According to r2SCAN+D4, millerite (NiS) (space group R3m) (remark: in its own antiferromagnetic order) has a total magnetic moment per atom of 0.00 Bohr magnetons per atom.

According to rev-vdW-DF2, spinel FeCr2S4 has a total magnetic moment per atom of 0.29 Bohr magnetons per atom. Experiment gives FeCr2S4 (Fd-3m) a saturation moment per atom of 0.2686 μB (normal spinel, single crystal, 4.2 K, SQUID magnetometry).

At the OFR2 level, Heusler Ni2TiAl shows a total magnetic moment per atom of 0.00 Bohr magnetons per atom.

According to vdW-DF3-opt2, LaRu4P12 (space group Im-3) has a total magnetic moment per atom of 0.00 Bohr magnetons per atom.

At the HSE level, K3Cr2P3S12 (space group P2_1/c) (remark: it relaxed far from the starting structure; in its own antiferromagnetic order) shows a total magnetic moment per atom of 0.00 Bohr magnetons per atom.

At the BEEF-vdW level, Co3Sn2S2 (space group R-3m) shows a total magnetic moment per atom of 0.14 Bohr magnetons per atom. In experiments on it, the net moment is 0.129 μB/atom (roughly, at 2 K, by SQUID magnetometry, on a single crystal).

At the revPBE+D3 level, pyrite-type MnSe2 (space group Pa-3) (remark: D3 may have made this false; in its own antiferromagnetic order) shows a total magnetic moment per atom of 0.00 Bohr magnetons per atom. Experimentally, MnSe2 (P-3m1) has a saturation moment per atom of 1.3 μB (monolayer, film, approximate, MBE-grown on GaSe-seeded GaAs).

According to SCAN, hcp Ho (remark: 4f moments left out) has a total magnetic moment per atom of 0.22 Bohr magnetons per atom. Measurements on it find a saturation moment per atom of 10.34 μB (extrapolated to 0 K).

At the vdW-DF-cx level, CdI2-type MnI2 (remark: in its own antiferromagnetic order) shows a total magnetic moment per atom of 0.00 Bohr magnetons per atom.

At the r2SCAN0 level, monoclinic CuF2 (remark: in its own antiferromagnetic order) shows a total magnetic moment per atom of 0.00 Bohr magnetons per atom.

According to revTPSS, VAu2 (space group Cmcm) (remark: in its own antiferromagnetic order) has a total magnetic moment per atom of 0.00 Bohr magnetons per atom.

At the rVV10 level, GdScO3 (space group Pnma) (remark: in its own antiferromagnetic order) shows a total magnetic moment per atom of 0.00 Bohr magnetons per atom.

According to rev-vdW-DF2, L10 FePt (space group P4/mmm) (remark: in its own antiferromagnetic order) has a total magnetic moment per atom of 0.00 Bohr magnetons per atom. Experimentally, it has a net moment of 1.7 μB/atom.

According to r2SCAN+D3, MnP-type CoP has a total magnetic moment per atom of 0.14 Bohr magnetons per atom.

According to B3LYP, tetragonal FeTe (space group P4/nmm) (remark: in its own antiferromagnetic order) has a total magnetic moment per atom of 0.00 Bohr magnetons per atom.

At the BEEF-vdW level, Ba2CuTeO6 (space group C2/m) (remark: it relaxed far from the starting structure; in its own antiferromagnetic order) shows a total magnetic moment per atom of 0.00 Bohr magnetons per atom.

According to r2SCANh, full-Heusler Ru2VSi (remark: in its own antiferromagnetic order) has a total magnetic moment per atom of 0.00 Bohr magnetons per atom.

At the vdW-DF3-opt2 level, L21 Ru2MnGa (remark: in its own antiferromagnetic order) shows a total magnetic moment per atom of 0.00 Bohr magnetons per atom.

At the B3LYP level, cubic KMnF3 (remark: in its own antiferromagnetic order) shows a total magnetic moment per atom of 0.00 Bohr magnetons per atom.

At the LDA level, MnPSe3 (space group R-3) (remark: in its own antiferromagnetic order) shows a total magnetic moment per atom of 0.00 Bohr magnetons per atom.

At the GGA-PBE level, alpha-Sc shows a total magnetic moment per atom of 0.00 Bohr magnetons per atom.

According to PBE+D3, GdScS3 (space group Pnma) (remark: in its own antiferromagnetic order) has a total magnetic moment per atom of 0.00 Bohr magnetons per atom.

According to r2SCAN0, Fe2P (space group P-62m) (remark: in its own antiferromagnetic order) has a total magnetic moment per atom of 0.00 Bohr magnetons per atom. As measured, Fe2P (P-62m) has a saturation moment per atom of 0.9567 μB (hexagonal Fe2P type, magnetisation).

According to optB86b-vdW, K2FeGe3Se8 (space group P2_1) (remark: in its own antiferromagnetic order) has a total magnetic moment per atom of 0.00 Bohr magnetons per atom.

According to r2SCANh, K2EuGeSe5 (space group P2_1/c) has a total magnetic moment per atom of 0.78 Bohr magnetons per atom.

At the MS2 level, L12 Mn3Ir (space group Pm-3m) shows a total magnetic moment per atom of 0.36 Bohr magnetons per atom.

According to HSEsol, hexagonal Ni2P has a total magnetic moment per atom of 0.00 Bohr magnetons per atom.

At the GGA-PBE level, Eu2W3O12 (space group C2/c) shows a total magnetic moment per atom of 0.71 Bohr magnetons per atom.

At the HSEsol level, Pt2B (space group P6_3/mmc) shows a total magnetic moment per atom of 0.05 Bohr magnetons per atom.

According to optB88-vdW, A15 Cr3Ir (remark: in its own antiferromagnetic order) has a total magnetic moment per atom of 0.00 Bohr magnetons per atom.

According to HSE, cadmium ferrite (CdFe2O4) (remark: in its own antiferromagnetic order) has a total magnetic moment per atom of 0.00 Bohr magnetons per atom.

According to vdW-DF-cx, La3Ni (space group Pnma) has a total magnetic moment per atom of 0.00 Bohr magnetons per atom.